Calculated properties

With WC, we obtain for a barium atom occupying a lanthanum lattice site (Ba$_{\mathrm{La}}$) in tetragonal La$_{2}$Cu$_{2}$O$_{5}$ (P4$_{2}$/m) (on 1 of 8 sublattice sites) (remark: doubtful: it includes the strain energy of another functional's geometry) a substitutional energy of 2.78 eV.

With BEEF-vdW, we obtain for orthorhombic VIn$_{2}$Ga$_{2}$ (Fmmm) a density of states N(E) averaged over approximately E$_{F}$ ± 0.4 eV of 0.762 states/eV per atom, a spin polarization around the Fermi energy of -18.62 % and a largest local magnetic moment (spin contribution) of 0.602 μ_B.

With PET-OMat-S (machine-learned potential), we obtain for tetragonal ZrRhPdAl (100) (I-4m2) (t$_{film}$ = 6.2 Å) a specific surface energy of 1.56 J m⁻².

Calculations on Mn substituting for Ni (5-fold site) in HfTi2Ni2Si3 (Pm) (1 in 8) with r²SCAN yield a lattice parameter along the a axis of 4.676 angstrom, a b lattice parameter of 3.779 angstrom, a unit-cell edge length c of 6.551 angstrom, a mean dopant–neighbour distance over the 5 closest atoms of 2.358 angstrom and a ΔV$_{atom}$/V$_{atom}$ of -0.768 %.

Calculations on orthorhombic Mg$_{8}$Pd$_{2}$Sn$_{3}$ (100) (Cmmm) (t$_{film}$ = 13.0 Å) with optB86b-vdW (remark: doubtful) yield a density of states N(E) averaged over approximately E$_{F}$ ± 0.2 eV of 0.356 states/eV per atom.

Calculations on a (11-20) slab of KZrTe$_{2}$ (approximately 8 Å thick, indexed in the ordered unit cell, with Rb on the outermost K sites) with GGA-PBEsol yield a density of states N(E) averaged over approximately E$_{F}$ ± 0.2 eV of 0.579 states/eV per atom.

With GGA-PBEsol, we obtain for Nb3CN2 (Immm) an atomic volume of 10.7 Å³/atom.

Calculations on MgCd3ZnTe5 (R3m) with DFT-LDA yield a conduction-band effective mass of 0.07 m₀.

With HISS, we obtain for rhombohedral BiAlF$_{6}$ (R-3) a calculated width of the largest electronic gap close to E$_{F}$ of 7.879 eV and a calculated occupied-unoccupied gap of 7.879 eV.

Calculations on a neutral vacant palladium site (Va$_{\mathrm{Pd}}$) in hexagonal Ca$_{2}$Pd$_{3}$Ag (P6$_{3}$/mmc) (36-site supercell) with SOGGA11 yield a density of states N(E) averaged over approximately E$_{F}$ ± 0.4 eV of 0.412 states/eV per atom.

Calculations on a neutral vacant nickel site (Va$_{\mathrm{Ni}}$) (site 2 of 3) in rhombohedral SrLa$_{2}$Ni$_{9}$ (R-3m) (36-site supercell) with HSE (remark: doubtful: the average over energy may be far from the value at the Fermi level itself, and can even change the other way) yield a density of states N(E) averaged over approximately E$_{F}$ ± 0.4 eV of 0.347 states/eV per atom.

With MACE-MPA-0 (machine-learned potential), we obtain for CsRb2MgBr5 (Immm) a Voigt–Reuss–Hill shear modulus of 6.39 GPa, a VRH-averaged elastic modulus E of 16.48 GPa, a VRH Poisson's ratio of 0.290, a longitudinal sound velocity v$_{l}$ (polycrystalline) of 2.510 km s⁻¹, a transverse acoustic velocity v$_{T}$ in polycrystalline form of 1.365 km s⁻¹ and an elastic Debye temperature θ$_{D}$ of 133.5 K.

Calculations on tetragonal RbCu$_{4}$Se$_{3}$ (P4/mmm) with r²SCAN yield a density of states N(E) averaged over approximately E$_{F}$ ± 0.4 eV of 0.493 states/eV per atom.

With GGA-PBEsol, we obtain for orthorhombic InGa$_{2}$N$_{2}$As (Imm2) (remark: without LO-TO splitting) a highest phonon wavenumber at q = 0 (without LO–TO splitting) of 527 cm⁻¹.

With r²SCAN, we obtain for tetragonal Ir$_{8}$Pd (100) (I4/mmm) (t$_{film}$ = 8.1 Å) a work function Φ of 4.84 eV.

With GGA-PBEsol, we obtain for a neutral Pt vacancy in Y2PtGa8 (P4/mmm) (44-atom cell) a density of states N(E) averaged over approximately E$_{F}$ ± 0.4 eV of 0.362 states/eV per atom.

Calculations on C substituting for P in a sheet of CaPS3 (1 in 6) with GGA-PBEsol (remark: doubtful: the cell's symmetry or starting geometry may have kept it from a lower structure) yield an EA of 6.52 eV.

With r²SCAN, we obtain for a 2D form of Pb$_{2}$CdO$_{2}$I$_{2}$ an IP of 5.92 eV.

Calculations on tetragonal Co$_{2}$NiCuAl$_{4}$ (P4mm) with r²SCAN yield an atomic volume of 11.7 Å³/atom.

With HSE, we obtain for trigonal LiLuTe$_{2}$ (P-3m1) a conduction-band effective mass of 0.47 m₀.

With r2SCAN+D3(BJ), we obtain for a sheet of PbZnTe2 (P3m1) (2 layers) a directionally averaged hole effective mass (harmonic mean) of 0.831 m₀.

Calculations on CsCu5Se3 (Pmma) with HSE yield a calculated band gap of 1.03 eV. In the lab, it shows a band gap of 1.4 eV (optical absorption).

Calculations on trigonal Sr$_{3}$Zn$_{2}$Ga (P-3m1) with MACE-MPA-0 (machine-learned potential) yield an atomic volume of 30.2 Å³/atom.

Calculations on tetragonal Ca$_{2}$CuN$_{2}$ (I4/mmm) with GGA-PBEsol yield a density of states N(E) averaged over approximately E$_{F}$ ± 0.4 eV of 0.591 states/eV per atom.

Calculations on trigonal Ca$_{3}$Mg$_{4}$Y$_{2}$ (11-20) (P-3m1) (t$_{film}$ = 11.0 Å) with PET-OMAD-S (machine-learned potential) yield a specific surface energy of 0.63 J m⁻².

Calculations on YbHg3 (P63/mmc) with r²SCAN yield a lattice parameter along the a axis of 6.602 angstrom, a unit-cell edge length c of 5.015 angstrom, a D$_{calc}$ of 13.59 g cm⁻³, a mean nearest-neighbor separation of 3.146 angstrom and a separation of the closest pair of atoms of 3.143 angstrom. Experiment gives it a = 6.596, c = 5.021 Å (Ni3Sn type).

Calculations on a neutral vacant selenium site (Va$_{\mathrm{Se}}$) (site 3 of 5) in trigonal Hf$_{4}$ZrSe$_{5}$Te$_{5}$ (P3m1) (45-site supercell) with r2SCAN+rVV10 yield a density of states N(E) averaged over approximately E$_{F}$ ± 0.4 eV of 0.302 states/eV per atom.

Calculations on orthorhombic AuAgCu$_{2}$ (110) (Pmmm) (t$_{film}$ = 8.8 Å) with r²SCAN yield a work function Φ of 4.83 eV.

With r²SCAN, we obtain for Co5Ga4Ge (P4/mmm) a magnetization M of 0.28 μ_B/atom.

With MS-PBEl, we obtain for PtPdV6Si3Ge (Pm) (remark: doubtful: it includes the strain energy of another functional's geometry) an E$_{f}$ of -0.42 eV per atom.

With DFT-LDA, we obtain for a neutral H interstitial in Sr8ZnBi5 (I-4) (28-atom cell) a density of states N(E) averaged over approximately E$_{F}$ ± 0.4 eV of 0.338 states/eV per atom.

Calculations on tetragonal La$_{4}$AgAl (110) (P4/mmm) (t$_{film}$ = 10.9 Å) with vdW-DF3-opt2 (remark: doubtful: it includes the strain energy of another functional's geometry) yield a specific surface energy of 0.92 J m⁻².